Within rev-vdW-DF2, trigonal Sc₂Ge₂Te₅ [P3̄m1] (-0.5% [112̄0] uniaxial strain) is found to have a lattice constant a of 4.167 Å, a lattice constant c of 17.08 Å, a density of 5.661 g/cm³, a mean distance to the nearest neighbour of 2.914 Å, a shortest distance from Te to its first shell of neighbours of 2.841 Å and a longest distance from Te to its first shell of neighbours of 3.067 Å.

Within PBEsol, orthorhombic Cs₂CoSiO₄ [Cmc2₁] (nonmagnetic calculation) (remark: doubtful) is found to have a lattice constant a of 5.614 Å, a lattice constant b of 12.48 Å and a lattice constant c of 8.071 Å. Experimentally, Cs2CoSiO4 (Cmc21) has a = 5.825, b = 12.433, c = 8.157 Å (diffraction, on the paper's own axes).